{"compound": "L10 NiFe", "space_group": "No. 123", "system": "+1.5% biaxial (001) strain at constant perpendicular cell length", "method": "DFT-PBEsol", "average nearest-neighbor distance [Å]": 2.508, "shortest Ni–neighbor distance in the first coordination shell [Å]": 2.508, "maximum first-shell Ni–neighbour separation r_max [Å]": 2.520}
{"compound": "ordered Ga0.5Al0.5N", "space_group": "No. 156", "system": "+1.6% biaxial (0001) strain at constant perpendicular cell length", "method": "DFT-r2SCAN", "conduction-band effective mass [m₀]": 0.26}
{"compound": "Cd3Zn3SSe5", "space_group": "No. 156", "method": "PET-OMAD-S (machine-learned potential)", "c44 [GPa]": 16.94, "νH": 0.345, "longitudinal acoustic velocity (polycrystalline average) [km s⁻¹]": 3.935, "polycrystalline shear wave velocity [km s⁻¹]": 1.916, "Debye characteristic temperature from elastic data [K]": 220.2}
{"compound": "ordered Si0.5Sn0.25Ge0.25", "space_group": "No. 115", "method": "WC", "atomic volume [A^3/atom]": 24}
{"compound": "SnGeS2Se2", "system": "sheet, uniaxially strained by -1% along a shortest lattice vector", "method": "HSE06@PBE", "computed band-gap energy [eV]": 0.9}
{"compound": "Li2CuP", "space_group": "Fm-3m", "method": "vdW-DF-cx", "remark": "doubtful: the cell is unstable against strain in DFT", "c11 [GPa]": 29.73, "c12 [GPa]": 74.03, "c44 [GPa]": 73.67}
{"compound": "GeSe2", "space_group": "P3221", "experimental value": "GeSe2 (amorphous): density 4.22 g/cm³", "method": "DFT (LDA)", "crystal density [g/cm3]": 5.115, "average nearest-neighbor distance [Å]": 2.376, "lattice parameter a [Å]": 5.975, "unit-cell edge length c [Å]": 7.264, "average nearest-neighbor distance at the 2-coordinate Se site [Å]": 2.379}
{"compound": "ordered Sn0.5Ge0.5", "space_group": "No. 156", "method": "GFN1-xTB (tight binding)", "atomic volume [A^3/atom]": 29}
{"compound": "β-Sn", "space_group": "I41/amd", "system": "-2.4% uniaxial strain along [110], other dimensions held", "method": "GFN1-xTB (tight binding)", "softest optical mode frequency at q = 0 (negative if unstable) [cm⁻¹]": -53.56}
{"compound": "Na2TiF6", "space_group": "No. 164", "method": "PET-MAD-S 1.6 (machine-learned potential)", "atomic volume [A^3/atom]": 12}
{"compound": "Eu3Pd3Bi4", "space_group": "No. 220", "method": "PBE+U", "lattice parameter a [Å]": 10.36}
{"compound": "EuAgSbS3", "space_group": "P21/c", "method": "PBE+U", "net magnetization [μ_B/atom]": 1.2}
{"compound": "KFeSe2", "space_group": "No. 15", "system": "+3% (001) biaxial strain", "experimental value": "unstrained KFeSe2 (C2/c): ordered moment 3 μB (powder, for Fe, neutron diffraction)", "method": "DFT-PBE", "remark": "not the ground state", "density of states within about 0.2 eV of the Fermi energy [states/eV per atom]": 0.449, "spin polarization ratio near the Fermi energy [%]": 62.51, "largest local spin magnetic moment μ_spin [μB]": 2.479, "E(ε) − E(0) [meV per atom]": 4.084, "mean in-plane normal stress in the tension-positive convention [GPa]": 0.786}
{"compound": "Bi2Ni2Al2O9", "space_group": "No. 55", "method": "PBE+U", "net magnetization [μ_B/atom]": 0.1}
{"compound": "NbZrSi2O8", "space_group": "No. 115", "method": "DFT-PBEsol", "atomic volume [A^3/atom]": 10}
{"compound": "HBr phase III", "space_group": "Cmc21", "experimental value": "a = 6.12, b = 5.44, c = 5.614 Å (diffraction, on the paper's own axes); HBr (cubic, Fm-3m): density 2.78 g/cm³ (100 K)", "method": "r2SCAN+D3(BJ)", "cell parameter along the b axis [Å]": 5.243, "crystal density [g/cm3]": 3.060, "average nearest-neighbor distance [Å]": 1.450, "minimum H–neighbor distance d_min [Å]": 1.450}
{"compound": "WMo3S8", "space_group": "Pmm2", "system": "-1% biaxial strain in the (010) plane", "method": "PBE+D3(BJ)", "lattice parameter a [Å]": 3.119, "cell parameter along the b axis [Å]": 12.13, "unit-cell edge length c [Å]": 5.403, "crystal density [g/cm3]": 5.916, "average nearest-neighbor distance [Å]": 2.394, "shortest W–neighbor distance in the first coordination shell [Å]": 2.394}
{"compound": "ZrSiC2", "space_group": "No. 186", "method": "DFT-PBEsol", "hole effective mass (harmonic mean over directions) [m₀]": 0.204}
{"compound": "HfW3Si3Ge", "space_group": "No. 6", "method": "DFT-PBEsol", "density of states within about 0.2 eV of the Fermi energy [states/eV per atom]": 0.430}
{"compound": "LuAgS2", "space_group": "I41/amd", "system": "+0.8% biaxial strain in the (100) plane", "method": "PET-OMat-S (machine-learned potential)", "E(ε) − E(0) [meV per atom]": 0.418, "mean in-plane normal stress in the tension-positive convention [GPa]": 0.679}
{"compound": "B1 InN", "system": "constrained to the HfN lattice", "experimental value": "InN (rock-salt, Fm-3m): bulk modulus 163 GPa (high-pressure phase, zero-pressure value, energy-dispersive XRD)", "method": "DFT-PBE", "bulk elastic modulus [GPa]": 265}
{"compound": "Ta2S5", "space_group": "No. 12", "method": "DFT-r2SCAN", "lattice parameter a [Å]": 9.727, "cell parameter along the b axis [Å]": 8.313, "unit-cell edge length c [Å]": 6.567, "crystal density [g/cm3]": 4.132, "average nearest-neighbor distance [Å]": 2.292, "conventional unit cell angle β [°]": 127.8}
{"compound": "WHfSi2O8", "space_group": "No. 44", "method": "BLYP", "computed band-gap energy [eV]": 0.2}
{"compound": "MnMg2S3", "space_group": "No. 119", "method": "MACE-MPA-0 (machine-learned potential)", "modulus of rigidity (Hill average) [GPa]": 15.25, "VRH Young's modulus [GPa]": 41.72, "highest zone-center phonon frequency of the computed cell [cm⁻¹]": 342.4, "νH": 0.368, "longitudinal acoustic velocity (polycrystalline average) [km s⁻¹]": 5.487, "polycrystalline shear wave velocity [km s⁻¹]": 2.506}